Relaxed structures from a DFT study of a vacancy on O's site in GeO2 (P42/mnm); neutral

They can include metastable forms, forms that only their symmetry keeps from distorting, and reference structures, such as a clean host or a free molecule. Many lattices were held, and may come from another functional.

A supercell with the defect (24 Ge and 47 O atoms), relaxed in r2SCAN:
71
Lattice="-8.8416 0 0 0 -8.8416 0 -4.4208 -4.4208 8.6625" pbc="T T T"
Ge -4.396 -4.4 -0.001
O -7.491 -3.053 -0.001
O -3.065 -3.069 -0.001
O -5.752 -1.361 0
Ge -0.09 -0.094 -0.001
Ge -4.398 -0.012 -0.001
Ge -6.662 -6.667 1.346
O -5.264 -8.001 1.428
O -0.818 -7.957 1.416
Ge -2.21 -6.613 1.441
O -8 -5.272 1.426
O -0.865 -3.552 1.448
Ge -6.609 -2.213 1.442
O -3.547 -0.869 1.448
O -7.954 -0.822 1.417
O -3.535 -5.261 1.453
O -5.257 -3.539 1.453
Ge -2.228 -2.232 1.47
O -5.786 -5.788 2.84
O -10.183 -10.187 2.885
O -5.775 -10.183 2.891
Ge -8.828 -8.832 2.89
Ge -4.414 -8.84 2.886
O -7.496 -7.494 2.88
O -3.053 -7.496 2.877
O -10.18 -5.779 2.891
Ge -8.837 -4.42 2.886
Ge -4.435 -4.439 2.886
O -7.49 -3.059 2.877
O -3.067 -3.073 2.914
O -7.989 -9.713 4.332
O -3.55 -9.692 4.334
O -9.709 -7.992 4.332
O -5.267 -7.975 4.327
Ge -11.05 -6.633 4.33
Ge -6.62 -6.623 4.301
O -7.972 -5.272 4.327
O -3.568 -5.292 4.329
O -9.689 -3.555 4.333
O -5.289 -3.572 4.329
Ge -6.629 -2.212 4.33
Ge -11.04 -11.044 4.359
O -7.49 -7.492 5.746
O -10.205 -10.21 5.82
O -5.758 -10.199 5.77
Ge -8.856 -8.86 5.775
Ge -4.416 -8.839 5.774
O -3.071 -7.478 5.784
O -10.197 -5.763 5.77
O -5.762 -5.766 5.776
Ge -8.837 -4.42 5.774
Ge -4.407 -4.411 5.771
O -7.476 -3.073 5.784
O -3.07 -3.079 5.781
O -9.69 -12.424 7.234
O -5.239 -12.379 7.244
Ge -6.63 -11.034 7.219
O -12.418 -9.689 7.233
O -7.956 -9.682 7.208
O -9.678 -7.959 7.207
O -5.286 -7.972 7.213
Ge -6.649 -6.653 7.191
Ge -11.03 -6.634 7.22
O -7.969 -5.29 7.213
O -12.374 -5.243 7.245
Ge -11.084 -11.086 7.314
O -7.47 -11.915 8.661
O -5.778 -10.176 8.661
O -10.129 -10.133 8.661
Ge -4.429 -8.822 8.661
O -5.8 -5.804 8.662

A supercell with the defect (64 Ge and 127 O atoms), relaxed in r2SCAN:
191
Lattice="-8.8416 -8.8416 0 8.8416 -8.8416 0 0 -8.8416 11.55" pbc="T T T"
O -1.37 -14.597 0
Ge -0.011 -13.242 0
O -3.071 -11.913 0
O 1.354 -11.904 0
O -5.755 -10.212 0
O -1.351 -10.192 0
O 3.069 -10.185 0
Ge -4.4 -8.853 0
Ge 0 -8.841 0
Ge 4.418 -8.843 0
O -3.062 -7.488 0
O 1.353 -7.488 0
O 5.78 -7.499 0
O -1.344 -5.773 0
O 3.07 -5.772 0
O -5.715 -5.715 0
Ge -4.402 -4.402 0
Ge -0.001 -4.424 0
Ge 4.421 -4.421 0
O -3.068 -3.068 0
O 1.343 -3.061 0
O -1.381 -1.381 0
Ge -0.09 -0.09 0
Ge 2.177 -15.507 1.349
O -0.823 -16.799 1.416
Ge -2.217 -15.459 1.44
O -3.569 -14.123 1.446
O 0.834 -14.12 1.426
O -5.282 -12.41 1.446
O -0.865 -12.394 1.447
Ge -6.618 -11.059 1.441
Ge -2.21 -11.051 1.446
Ge 2.215 -11.05 1.445
O -7.958 -9.665 1.416
O -3.552 -9.707 1.447
O 0.86 -9.698 1.445
O 5.28 -9.704 1.445
O -5.277 -8.008 1.427
O -0.857 -7.981 1.445
O 3.567 -7.979 1.445
Ge -2.208 -6.627 1.445
Ge 2.211 -6.631 1.447
O 0.862 -5.275 1.445
O -0.862 -3.562 1.445
O 3.579 -12.378 1.452
Ge 6.61 -11.073 1.462
O -3.536 -5.263 1.452
O 3.051 -14.632 2.841
Ge 0.011 -17.672 2.889
O -3.057 -16.34 2.881
O 1.344 -16.339 2.879
O -1.353 -14.616 2.885
Ge -4.422 -13.264 2.893
Ge 0.001 -13.262 2.885
Ge 4.399 -13.284 2.882
O -7.498 -11.899 2.881
O -3.072 -11.914 2.89
O 1.352 -11.911 2.885
O 5.769 -11.914 2.902
O -5.774 -10.194 2.885
O -1.351 -10.193 2.891
O 3.066 -10.185 2.892
O 7.497 -10.186 2.875
Ge -4.42 -8.841 2.885
Ge 0.001 -8.841 2.889
Ge 4.42 -8.842 2.889
O -3.069 -7.489 2.885
O 1.353 -7.489 2.892
O -1.343 -5.776 2.892
O 3.069 -5.773 2.893
Ge 0 -4.421 2.89
O 0.858 -18.545 4.329
O -0.861 -16.825 4.329
O 3.562 -16.825 4.325
Ge -2.211 -15.474 4.331
Ge 2.214 -15.469 4.304
O -3.564 -14.125 4.334
O 0.858 -14.121 4.325
O 5.272 -14.129 4.327
O -5.283 -12.406 4.333
O -0.86 -12.405 4.33
O 3.555 -12.411 4.327
O 7.986 -12.4 4.332
Ge -6.632 -11.052 4.332
Ge -2.211 -11.053 4.332
Ge 2.21 -11.052 4.331
Ge 6.634 -11.049 4.333
O -3.563 -9.702 4.33
O 0.86 -9.7 4.333
O 5.283 -9.698 4.332
O -0.858 -7.982 4.333
O 3.567 -7.978 4.334
Ge -2.211 -6.632 4.331
Ge 2.21 -6.631 4.342
O 0.863 -5.275 4.334
O 1.35 -20.751 5.775
O -1.351 -19.033 5.775
Ge -4.421 -17.682 5.778
Ge 0.003 -17.68 5.774
O -3.068 -16.333 5.775
O 1.353 -16.33 5.764
O -5.774 -14.615 5.787
O -1.353 -14.612 5.775
O 3.068 -14.615 5.763
O 7.489 -14.613 5.775
Ge -8.841 -13.263 5.778
Ge -4.423 -13.265 5.78
Ge 0.001 -13.263 5.772
Ge 4.419 -13.265 5.77
O -3.07 -11.912 5.776
O 1.35 -11.91 5.775
O 5.771 -11.912 5.774
O -5.771 -10.194 5.775
O -1.35 -10.192 5.775
O 3.071 -10.194 5.775
Ge -4.421 -8.841 5.772
Ge 0.003 -8.838 5.776
O -3.068 -7.491 5.775
O 1.354 -7.489 5.786
O -0.86 -21.246 7.22
Ge -2.211 -19.895 7.218
Ge 2.21 -19.894 7.219
O -3.563 -18.543 7.22
O 0.86 -18.541 7.217
O -5.279 -16.825 7.224
O -0.858 -16.823 7.217
O 3.566 -16.821 7.216
Ge -6.628 -15.469 7.246
Ge -2.211 -15.473 7.219
Ge 2.21 -15.473 7.208
Ge 6.631 -15.474 7.218
O -7.983 -14.121 7.225
O -3.57 -14.129 7.223
O 0.863 -14.117 7.216
O 5.278 -14.125 7.217
O -5.287 -12.411 7.223
O -0.856 -12.4 7.218
O 3.558 -12.406 7.216
Ge 2.21 -11.052 7.218
Ge -2.207 -11.049 7.217
O -3.559 -9.698 7.218
O 0.858 -9.703 7.221
O -0.862 -7.984 7.221
O -3.073 -11.914 8.648
Ge 0.001 -22.104 8.665
O -3.072 -20.755 8.66
O 1.352 -20.752 8.665
O -1.351 -19.034 8.659
O 3.066 -19.026 8.658
Ge -4.42 -17.683 8.665
Ge 0.001 -17.682 8.661
Ge 4.42 -17.683 8.66
O -7.497 -16.339 8.671
O -3.069 -16.331 8.665
O 1.353 -16.33 8.658
O 5.783 -16.339 8.669
O -5.791 -14.632 8.708
O -1.344 -14.617 8.658
O 3.069 -14.614 8.657
O 7.489 -14.616 8.665
Ge -4.443 -13.284 8.669
Ge 0 -13.263 8.661
Ge 4.419 -13.264 8.657
O 1.344 -11.899 8.669
O -1.344 -10.186 8.675
O 3.067 -10.194 8.665
Ge 0.011 -8.83 8.661
O 0.835 -22.961 10.123
O -0.865 -21.235 10.103
O 3.579 -21.219 10.098
Ge -2.21 -19.893 10.104
Ge 2.214 -19.891 10.105
O -3.552 -18.548 10.103
O 0.86 -18.54 10.105
O 5.28 -18.546 10.105
O -5.278 -16.849 10.124
O -0.857 -16.823 10.105
O 3.567 -16.821 10.105
O 8.017 -16.8 10.133
Ge -2.208 -15.469 10.105
Ge 2.211 -15.473 10.103
Ge 6.624 -15.46 10.109
O -3.536 -14.105 10.099
O 0.862 -14.117 10.105
O 5.273 -14.123 10.104
O -0.862 -12.403 10.105
O 3.56 -12.41 10.104
Ge -2.232 -11.073 10.088
Ge 2.224 -11.059 10.109
O 0.884 -9.665 10.134
Ge -6.665 -15.506 10.2

A supercell with the defect (24 Ge and 47 O atoms), relaxed in HSE06:
71
Lattice="-8.834 0 0 0 -8.834 0 -4.417 -4.417 8.6365" pbc="T T T"
O -3.049 -7.488 0
O -1.362 -5.752 0
O -5.7 -5.7 0
Ge -4.395 -4.395 0
Ge -0.013 -4.399 0
O -3.067 -3.067 0
O -7.488 -3.049 0
O -5.752 -1.362 0.001
O -1.39 -1.39 0
Ge -0.11 -0.11 0
Ge -4.399 -0.013 0
Ge -6.661 -6.663 1.333
O -5.263 -7.998 1.424
O -0.819 -7.953 1.408
Ge -2.212 -6.607 1.437
O -7.999 -5.266 1.423
O -0.869 -3.551 1.445
Ge -6.607 -2.212 1.438
O -3.55 -0.869 1.445
O -7.954 -0.819 1.408
O -3.535 -5.254 1.452
O -5.254 -3.535 1.452
Ge -2.234 -2.235 1.471
O -5.786 -5.785 2.831
O -10.18 -10.18 2.878
O -5.776 -10.175 2.883
Ge -8.824 -8.824 2.88
Ge -4.415 -8.833 2.878
O -7.492 -7.488 2.866
O -3.053 -7.488 2.869
O -10.176 -5.777 2.883
Ge -8.834 -4.416 2.878
Ge -4.438 -4.438 2.879
O -7.487 -3.055 2.869
O -3.068 -3.071 2.91
O -7.988 -9.704 4.318
O -3.553 -9.683 4.323
O -9.704 -7.987 4.318
O -5.266 -7.97 4.314
Ge -6.618 -6.618 4.286
Ge -2.211 -6.628 4.318
O -7.971 -5.267 4.314
O -3.57 -5.287 4.318
O -9.684 -3.554 4.322
O -5.287 -3.571 4.319
Ge -6.627 -2.21 4.318
Ge -11.035 -11.035 4.351
O -7.488 -7.485 5.726
O -10.203 -10.203 5.806
O -5.758 -10.193 5.754
Ge -8.855 -8.855 5.757
Ge -4.416 -8.832 5.758
O -3.071 -7.47 5.768
O -10.194 -5.759 5.754
O -5.763 -5.763 5.759
Ge -8.833 -4.417 5.758
Ge -4.407 -4.407 5.757
O -7.472 -3.07 5.767
O -3.071 -3.075 5.771
O -9.683 -12.416 7.214
O -5.236 -12.371 7.228
Ge -6.629 -11.024 7.199
O -12.415 -9.68 7.212
O -7.952 -9.671 7.185
O -9.671 -7.952 7.185
O -5.286 -7.967 7.191
Ge -6.652 -6.652 7.166
Ge -11.024 -6.629 7.199
O -7.968 -5.286 7.191
O -12.37 -5.236 7.229
Ge -11.08 -11.079 7.304

A supercell with the defect (24 Ge and 47 O atoms), relaxed in PBEsol:
71
Lattice="-8.8986 0 0 0 -8.8986 0 -4.4493 -4.4493 8.7285" pbc="T T T"
O -3.072 -7.543 0
O -5.754 -5.754 0
O -1.374 -5.793 -0.001
Ge -4.429 -4.429 0
Ge -0.015 -4.429 -0.001
O -7.544 -3.071 0
O -3.089 -3.089 0
O -5.792 -1.374 0.001
O -1.395 -1.395 0
Ge -0.098 -0.098 0
Ge -4.429 -0.015 0.001
O -5.301 -8.057 1.44
O -0.82 -8.004 1.426
Ge -6.705 -6.707 1.37
O -8.06 -5.309 1.437
O -8.005 -0.82 1.427
Ge -2.229 -6.656 1.453
O -3.565 -5.295 1.467
O -5.295 -3.565 1.466
O -0.876 -3.577 1.46
Ge -6.656 -2.229 1.453
Ge -2.248 -2.249 1.482
O -3.575 -0.875 1.46
O -10.254 -10.254 2.905
O -5.819 -10.251 2.914
Ge -8.889 -8.888 2.912
Ge -4.447 -8.9 2.91
O -7.549 -7.54 2.908
O -3.075 -7.545 2.899
O -10.252 -5.82 2.914
O -5.829 -5.828 2.865
Ge -4.468 -4.468 2.91
Ge -8.9 -4.45 2.91
O -7.542 -3.078 2.899
O -3.09 -3.094 2.937
Ge -6.666 -6.666 4.339
Ge -11.115 -11.116 4.389
O -8.049 -9.777 4.366
O -3.578 -9.753 4.368
O -9.777 -8.047 4.366
O -5.304 -8.027 4.361
Ge -2.229 -6.678 4.364
O -8.029 -5.305 4.362
O -3.598 -5.327 4.362
O -9.754 -3.58 4.366
O -5.327 -3.599 4.363
Ge -6.677 -2.228 4.364
O -5.801 -10.268 5.814
Ge -8.918 -8.918 5.819
Ge -4.45 -8.896 5.819
O -7.543 -7.539 5.792
O -3.096 -7.524 5.83
O -10.269 -5.802 5.814
O -5.805 -5.804 5.823
Ge -8.899 -4.451 5.819
Ge -4.439 -4.44 5.816
O -7.528 -3.093 5.829
O -3.091 -3.099 5.821
O -10.277 -10.279 5.864
Ge -6.698 -6.698 7.247
O -9.758 -12.51 7.291
O -5.27 -12.455 7.301
Ge -6.678 -11.105 7.275
O -12.506 -9.751 7.289
O -8.014 -9.744 7.263
O -9.744 -8.014 7.262
O -5.324 -8.024 7.268
Ge -11.105 -6.678 7.276
O -12.453 -5.27 7.303
O -8.026 -5.325 7.269
Ge -11.157 -11.155 7.359
